DFT results

compound; space group; case; measured; theory; remark; mean atomic volume [Å³ per atom]
samarium cobalt phosphide SmCo2P2; I4/mmm; [001] axis strained uniaxially by -1.6%; -; SevenNet-0 (machine-learned potential); -; 14.4
W-Rh compound WRh3; I4/mmm; -; WRh3 (P63/mmc): volume 14.00 Å³/atom (diffraction); HSEsol; -; 13.6
ordered Ta3W0.5Mo0.5; Fmmm; -; -; DFT-PBEsol; -; 17.0
Fe-Co-Mn-Ni compound Fe3CoMnNi; P4mm; biaxial ε∥ = -0.8%, (001) plane; -; PET-OMat-S (machine-learned potential); -; 11.3
Co-Fe compound CoFe; P-3m1; -; CoFe (Pm-3m): volume 11.66 Å³/atom (diffraction); PET-OMat-S (machine-learned potential); -; 11.4
titanium platinum oxide TiPtO4; Imm2; -; -; rev-vdW-DF2; -; 10.8
LuPt3Ge; P4mm; -; -; r2SCAN+rVV10; -; 18.4
ilmenite-type ZnTiO3; R-3; +3% biaxial strain in the (0001) plane; -; MACE-MPA-0 (machine-learned potential); -; 11.1
chalcopyrite SnZnP2; I-42d; biaxial ε∥ = +1%, (110) plane; -; PET-OMAD-S (machine-learned potential); -; 22.6
Mn-Ag-Cu-Al compound MnAgCuAl; F-43m; biaxial ε∥ = -1%, (001) plane; -; DFT-PBEsol; -; 14.1
GeSi7; R-3m; +1.6% biaxial strain in the (0001) plane; -; vdW-DF3-opt2; -; 22.8
Zr3Se2Te4; P-3m1; -; -; HSE06+D3(BJ); -; 26.4
Hg4Mg2SSe5; P3m1; biaxial ε∥ = -2%, (0001) plane; -; r2SCAN-L; -; 27.7
sodium silver arsenide Na3Ag3As2; R-3m; -; -; MACE-MPA-0 (machine-learned potential); -; 23.8
SnGe5SeTe5; Pm; -; -; PET-OMat-S (machine-learned potential); -; 28.5
Zn2SiO4; I-42d; under 7.5 GPa pressure; Zn2SiO4 (R-3) at ambient pressure: volume 12.52 Å³/atom (diffraction); rigid-ion Morse (force field); doubtful: it relaxed to a cell whose proportions differ from the given one's by over 8%; 10.7
SrHOF; P63mc; -; -; DFT-r2SCAN; -; 13.3
W3Mo2N5; Cm; +1% biaxial strain in the (001) plane; -; DFT-PBEsol; -; 10.2
vanadium nickel germanide VNi2Ge; I4/mmm; -; -; PET-OMat-S (machine-learned potential); -; 12.2
Be2Si2P3Bi; C2; -; -; sX-LDA; -; 18.3
rubidium yttrium indium bromide RbYIn2Br6; R3; -; -; DFT-r2SCAN; -; 39.5
tantalum niobium vanadium oxide TaNb2VO10; Cm; under 4 GPa pressure; -; DFT-PBEsol; -; 12.6
GaSeF; P63mc; -; -; DFT-r2SCAN; -; 15.9
Ti3Sn; Cmcm; -; -; DFT-HSE06; -; 17.6